First-principles data

formula, space group, case, theory, remark, electron affinity [eV], experiment
(11-20)-oriented BaGeF6 surface, "R-3m, No. 166", 11.2 Å thick, HSE06@PBE, -, 2.99, -
(110)-oriented YScN2 surface, "P4/mmm, No. 123", 14.2 Å thick, r2SCAN, -, 2.89, -
SnPtS4, "C2/m, No. 12", "ultrathin sheet, number of layers: 3", PBE+D3(BJ), -, 5.12, -
(11-20)-oriented InGaAl2P4 surface, "P3m1, No. 156", 3.9 Å thick, SCAN, -, 3.76, -
(10-10)-oriented Li3Al2GaO6 surface, "P31m, No. 157", 9.3 Å thick, PBE, -, 3.87, -
(100)-oriented tetragonal BaCu2S2 surface, -, 7.7 Å thick, rSCAN, -, 3.17, -
zinc-blende InP, F-43m, "(110) surface, 12.6 Å film", HSE06@PBE, -, 3.98, "electron affinity 4.38 eV (single crystal, (110) face, photoelectric threshold minus gap)"
GaAlPSb, P3m1, "(11-20) surface, 4.1 Å film", PBEsol, -, 3.93, -
(010)-oriented YSc2AlN4 surface, "C2/m, No. 12", 8.0 Å thick, HSE06, -, 2.10, -
Sn3TeSSe4, -, ultrathin sheet, PBE0@PBE, doubtful, 4.68, -
(110)-oriented MgO surface, "Fm-3m, No. 225", 4.5 Å thick, PBE, -, 3.08, MgO (Fm-3m): electron affinity 1 eV
BaZn2As2, -, "(101)-oriented film, ca. 8 Å thick, in the ordered crystal's own setting", PW91, -, 3.80, -
SnSSe, "P3m1, No. 156", "ultrathin sheet, number of layers: 3", r2SCAN, doubtful, 5.56, -
Al3PAsSb, Imm2, "(010) surface, 8.2 Å film", PBE, -, 4.21, -
(11-20)-oriented CuPt-ordered InAlP2 surface, "R3m, No. 160", 6.1 Å thick, PBE, -, 4.79, -
zinc-blende ZnSe, F-43m, "(110) surface, 4.0 Å film", PBE, -, 3.30, "electron affinity 4.12 eV ((110) face, photoemission ionisation energy minus band gap)"
(100)-oriented HfZrO4 surface, "P2_1, No. 4", 15.3 Å thick, PBE0@PBE, -, 2.72, -
(110)-oriented MgHf2N3I surface, "P4/mmm, No. 123", 6.7 Å thick, PBE, -, 4.32, -
chalcopyrite CuInS2, I-42d, "(110) surface, 7.9 Å film", PBE, -, 4.43, "CuInS2 (chalcopyrite, I-42d): electron affinity 4.04 eV"
GeSc2Se2Te2, Imm2, "(010) surface, 8.5 Å film", PW91, -, 4.20, -
WSSe, R3m, "sheet, 1 layer", HSEsol, doubtful, 3.17, -
TaVO5, P21/m, "(010) surface, 9.3 Å film", PBEsol, -, 5.26, -
InGaSe2, P63mc, "sheet, 3 layers", LDA, doubtful, 4.49, -
(11-20)-oriented Si3Ge2Sn surface, "P3m1, No. 156", "d_slab = 6.0 Å, hydrogen termination", r2SCAN, -, 3.16, -
(0001)-oriented α-quartz SiO2 surface, -, 9.2 Å thick, BLYP, -, 4.73, SiO2 (amorphous): electron affinity 0.9 eV (298 K)
AsP, -, ultrathin sheet, HSE06, -, 3.67, -
In2SbI, "P6_3mc, No. 186", "ultrathin sheet, 1-layer slab", LDA, doubtful, 4.05, -
(11-20)-oriented RbLaS2 surface, "R-3m, No. 166", 8.5 Å thick, PBEsol, -, 1.83, -
Sc2Ni2SnTe, R3m, "(11-20) surface, 8.6 Å film", PBEsol, -, 3.86, -
(11-20)-oriented RbLiO surface, "P6_3/mmc, No. 194", 6.8 Å thick, PBE+D3(BJ), -, 1.03, -
Sb2Cl3I3, "P31m, No. 157", "ultrathin sheet, 1-layer slab", rSCAN, doubtful, 4.51, -
WSiC2, P3m1, "(11-20) surface, 7.7 Å film", r²SCAN+rVV10, -, 4.69, -